First-principles data

Tl6NbAsSe8 (P-43m), -3% biaxial strain in the (001) plane, other dimensions held / GGA-PBE / average nearest-neighbor distance 2.703 Å / distance from selenium to the closest atom in its first coordination shell 2.375 Å / maximum first-shell bond length around selenium 2.416 Å
PdNiGe$_2$ (#11) / GGA-PBEsol / N(E) within ~0.2 eV of E$_F$ 0.352 states/eV per atom
PtSn$_4$ (#68) / r²SCAN / cell volume per atom 23.9 Å³/atom; vs expt.: volume 23.39 Å³/atom (diffraction)
Ga3InN4 (P-43m) / rSCAN / cell volume per atom 12.5 Å³/atom
VSnSe$_3$S, atomically thin sheet, -1.6% in-plane biaxial strain / GGA-PBEsol (remark: doubtful) / WF 5.38 eV
Sn$_3$Se$_4$S$_2$, atomically thin sheet, uniaxial strain ε$_{yy}$ = +1%, y in-plane and ⊥ shortest lattice vector / GGA-PBE / m$_h$* (harmonic average over directions) 0.448 mₑ / strain energy 0.727 meV atom⁻¹ / uniaxial stress as force per unit width (positive for tension) 0.565 N/m
HfNbO4 (P-4m2) / MS2 (remark: doubtful: it includes the strain energy of another functional's geometry) / heat of formation -2.99 eV per atom
Zr4Cu4HgGe (Cmmm) / rVV10 / N(E) within ~0.2 eV of E$_F$ 0.768 states/eV per atom
Tm$_2$NiIn$_8$ (#123) / GGA-PBE / heat of formation -0.30 eV per atom
Hf$_3$SnS$_8$ (#10) / SevenNet-l3i5+D3(BJ) (machine-learned potential) / cell volume per atom 21.8 Å³/atom
La2RuAlO6 (Fm-3m) / GGA-PBEsol (remark: doubtful) / spin polarisation in the vicinity of the Fermi level -26.16 % / largest atomic spin magnetic moment 0.440 μ_B
GaAl5P3As3 (P3m1), +1% biaxial strain in the (0001) plane / r²SCAN / low-frequency dielectric constant 10.4
V6Mn2Fe9B5 (Cm) / GGA-PBE / cell volume per atom 10.3 Å³/atom
TaVSe5 (I4mm) / GGA-PBEsol / N(E) within ~0.2 eV of E$_F$ 0.561 states/eV per atom / spin polarisation in the vicinity of the Fermi level 38.72 % / largest atomic spin magnetic moment 0.945 μ_B
MoRu$_3$ (#187), uniaxial strain ε = +3% along [11$\bar{2}$0] / rev-vdW-DF2 / theoretical bandgap 0.00 eV
B1 GdN, under 8 GPa / r²SCAN / net magnetic moment μ 3.50 μ_B/atom; vs expt.: GdN (Fm-3m) at ambient pressure: saturation moment per atom 3.3 μB (0 K)
CaSrSn$_2$O$_6$ (#25) / GGA-PBE (remark: without LO-TO splitting) / highest phonon wavenumber at q = 0 (without LO–TO splitting) 724 cm⁻¹
Cd$_2$Hg$_3$Se$_2$Te$_3$ (#44), -1.5% equibiaxial strain in (001) / Stillinger-Weber (force field) / strain energy 2.662 meV atom⁻¹ / mean in-plane stress σ$_∥$ (positive = tensile) -0.898 GPa
NbW2ReS8 (Pmm2) / rev-vdW-DF2 / m$_h$* (harmonic average over directions) 0.758 mₑ
SnSSe, sheet, +1% biaxial strain in its plane / GGA-PBEsol / electron affinity 5.38 eV
EuMnSe$_2$ (#62) / PBE+U / heat of formation -1.42 eV per atom
Ti3Co2Ge2Si (Cmcm) / GGA-PBE / largest atomic spin magnetic moment 0.000 μ_B
ZnIn$_4$SnN$_6$ (#8) / SevenNet-0 (machine-learned potential) / cell volume per atom 15.4 Å³/atom
WTiCN (P2/m) / GGA-PBE (remark: doubtful: it includes the strain energy of another functional's geometry) / heat of formation -0.65 eV per atom
W2MoN3 (Amm2), +3% biaxial strain in the (010) plane / GGA-PBE / N(E) within ~0.2 eV of E$_F$ 0.590 states/eV per atom / mean in-plane stress σ$_∥$ (positive = tensile) 20.00 GPa
Ca$_3$CTe (#221), uniaxial strain ε = -2.25% along [001] / GGA-PBEsol / wavenumber of the lowest-lying optical phonon at the Brillouin zone centre (negative if imaginary) 77.38 cm⁻¹
MoB2 (P63/mmc) / GGA-PBE / N(E) within ~0.2 eV of E$_F$ 0.209 states/eV per atom
CdZnSSe (#156) / PET-MAD-S 1.6 (machine-learned potential) / cell volume per atom 24.0 Å³/atom
ZrWO$_5$ (#107) / GGA-PBE / average electron effective mass 0.44 mₑ
NbTiSe$_3$Te (#156), -0.75% equibiaxial strain in (0001) / r²SCAN+rVV10 / cell volume per atom 23.1 Å³/atom
zinc-blende ZnS (F-43m) / GGA-PBEsol / heat of formation -0.82 eV per atom; vs expt.: formation enthalpy -206 kJ/mol (sphalerite, 298 K)
RhAl$_3$ (#166) / r²SCAN / crystal density 5.079 g/cm³ / average nearest-neighbor distance 2.603 Å / lattice constant a 2.883 Å / c 25.05 Å / mean distance d$_{avg}$ of the 6 nearest atoms from the Rh site 2.535 Å